DFT results

WC predicts that MgCoPCl in I-4m2 (remark: not the ground state) has a highest spin magnetic moment among all atomic sites of 1.767 μB. HSEsol predicts that layered perovskite potassium tetrafluoromanganate(II) has a highest spin magnetic moment among all atomic sites of 4.204 μB. In experiments on it, the ordered moment is 4.5 μB (tetragonal, for Mn, neutron diffraction). DFT (PBE) predicts that Mn1 Rb2 S2 in Ibam has a highest spin magnetic moment among all atomic sites of 4.218 μB. LDA+U gives Ag1 F6 Fe1 K2 in Fm-3m (+2% uniaxial strain along [111]) (remark: not the ground state) a highest spin magnetic moment among all atomic sites of 4.344 μB, an E(ε) − E(0) of 0.146 meV atom⁻¹ and a longitudinal stress in uniaxial tension (+) or compression (−) of 0.160 GPa. PBE+U predicts that B1 Co1 O4 Sc1 in Pmc21 has a highest spin magnetic moment among all atomic sites of 2.730 μB. PBE+U gives filled skutterudite GdFe4As12 a highest spin magnetic moment among all atomic sites of 6.920 μB. DFT (PBEsol) predicts that ordered Ta0.5Nb0.5Co2 in P-6m2 (spins alternating (11-20) planes) (remark: doubtful) has a highest spin magnetic moment among all atomic sites of 0.228 μB. PBE+U gives Gd3Ir4As4 in I-43m a highest spin magnetic moment among all atomic sites of 6.990 μB. DFT (PBE) gives Cr1 N2 Ti1 in P63/mmc a highest spin magnetic moment among all atomic sites of 1.760 μB. PBE+U gives Li4V5Cr3O16 in Cm a highest spin magnetic moment among all atomic sites of 2.940 μB. optB88-vdW predicts that C2 Fe1 N2 S2 in P-1 (-1.6% biaxial strain in the (001) plane) has a highest spin magnetic moment among all atomic sites of 1.778 μB. In experiments on unstrained C2 Fe1 N2 S2 (C2/m), the ordered moment is 4.95 μB (for Fe, 10 K, neutron powder diffraction). DFT (PBE) predicts that F1 Mn1 Sb1 Sr1 in P4/nmm (+1.5% biaxial strain in the (001) plane, other dimensions held) has a highest spin magnetic moment among all atomic sites of 4.340 μB. DFT (r2SCAN) gives Bi2 Cr1 O6 V1 in C2/c a highest spin magnetic moment among all atomic sites of 2.890 μB. DFT (r2SCAN) gives Fe1 O14 Sr6 V3 in Amm2 a highest spin magnetic moment among all atomic sites of 4.060 μB. DFT (r2SCAN) predicts that Cr1 H1 O2 in I4/m has a highest spin magnetic moment among all atomic sites of 2.902 μB and an E − E(Cmcm) of 52.08 meV atom⁻¹. DFT (PBE) gives ordered MnSe0.5Te0.5 in P-6m2 (+2.4% biaxial strain in the (0001) plane, other dimensions held) a highest spin magnetic moment among all atomic sites of 3.963 μB, an E(ε) − E(0) of 7.145 meV atom⁻¹ and a direction-averaged in-plane stress σip (positive for tension) of 2.635 GPa. DFT (PBEsol) gives LiCrOS in P3m1 (remark: not the ground state; doubtful) a highest spin magnetic moment among all atomic sites of 2.427 μB. DFT (PBEsol) predicts that Cd1 Mn1 Se2 in C2/m (+1% biaxial strain in the (010) plane, other dimensions held) has a highest spin magnetic moment among all atomic sites of 4.167 μB, an E(ε) − E(0) of 1.994 meV atom⁻¹ and a direction-averaged in-plane stress σip (positive for tension) of 1.630 GPa. DFT (PBE) gives Ba2 O6 Ru1 Ti1 in P4/mmm (+0.5% biaxial strain in the (100) plane) (remark: doubtful) a highest spin magnetic moment among all atomic sites of 0.474 μB. WC predicts that Fe1 Hf2 K1 O6 in Amm2 (remark: not the ground state) has a highest spin magnetic moment among all atomic sites of 3.847 μB. DFT (r2SCAN) predicts that Li4ScCo3O8 in R-3m has a highest spin magnetic moment among all atomic sites of 0.000 μB. DFT (PBE) gives Cr1 S2 Tl1 in R-3m (remark: not the ground state) a highest spin magnetic moment among all atomic sites of 2.549 μB. PBE+U predicts that As1 Gd1 La3 P7 in Cc has a highest spin magnetic moment among all atomic sites of 6.890 μB. DFT (r2SCAN) predicts that Fe7 O17 Sr4 V2 in C2 has a highest spin magnetic moment among all atomic sites of 4.050 μB.